Calculations on ordered Mg0.4Zn0.6O [#119] with PBE+D3(BJ) (remark: doubtful: it includes the strain energy of another functional's geometry) yield a formation energy of -1.92 eV per atom.

Calculations on ZrGe2Si3N8 [#6] with DFT (PBEsol) (remark: doubtful) yield a directionally averaged hole effective mass (harmonic mean) of 1.411 mₑ.

With DFT (PBE), we obtain for Ti3Co2Al2 [#12] ((001) in-plane biaxial strain of +1.5%) a DOS within ~0.2 eV of E_F of 0.903 states/eV per atom.

With PBE+D3(BJ), we obtain for LaYTe6 [#38] ((001) in-plane biaxial strain of -0.5%) a DOS within ~0.2 eV of E_F of 0.239 states/eV per atom, an energy relative to the unstrained structure of 0.598 meV per atom and a half-trace of the in-plane stress tensor (compression negative) of -0.763 GPa.

With WC, we obtain for CoAgZn2 [P4/mmm] (+1% biaxial strain in the (001) plane) an average v_F of 5.036 10⁵ m/s.

With PW91, we obtain for monoclinic Cu2SnS3 ((001) in-plane biaxial strain of -2%) a mean atomic volume of 20.3 Å³ per atom. In the lab, unstrained Cu2SnS3 (Cc) shows a volume of 20.11 Å³/atom (diffraction).

Calculations on HfGeO4 [I-4m2] (on the lattice of HfTiO4) with PET-OMat-S (machine-learned potential) yield a Voigt–Reuss–Hill shear modulus of 60.35 GPa, an E_Hill of 159.8 GPa, an elastic constant C11 of 264.0 GPa, an elastic constant C12 of 80.58 GPa, an elastic constant C13 of 110.2 GPa and an elastic constant C33 of 229.3 GPa.

Calculations on NbPdGe [#129] with DFT (PBEsol) yield a formation energy of -0.31 eV per atom.